First-principles data

Measurements on unstrained InGaZnO4 (R-3m) find a band gap of 3.5 eV (single crystal).
Q: What does HSE06 give for InGaZnO₄ (R3m) (biaxial ε∥ = -2%, (0001) plane)?
A: The calculated minimum direct energy gap is 2.979 eV.

Q: What does HSE06 give for CoAsS (Pmn2₁)?
A: The calculated minimum direct energy gap is 1.875 eV.

Q: What does PBEsol give for YIn₂AlN₄ (Cmmm)?
A: The calculated minimum direct energy gap is 0.477 eV.

Task: estimate the LDA result for Na₂CdSTe (P3m1) ([11̄00], [0001] shear strain component = +3.38%).
Answer: calculated minimum direct energy gap 1.126 eV

Task: estimate the HSE06 result for NaTlTe₂ (P4̄m2) (using the NaInTe₂ cell parameters).
Answer: calculated minimum direct energy gap 0.761 eV

Q: What does revPBE0 give for GaO (Imm2)?
A: The calculated minimum direct energy gap is 3.584 eV.

In experiments on ZnSe0.5Te0.5 (alloy, F-43m), the band gap is 2.12 eV.
Q: What does DD-RSH-CAM give for Zn₂SeTe (P3m1)?
A: The calculated minimum direct energy gap is 1.683 eV.

In experiments on LiGaTe2 (I-42d), the band gap is 2.41 eV.
Task: estimate the HSE06 result for LiGaTe₂ (P4̄m2).
Answer: calculated minimum direct energy gap 1.485 eV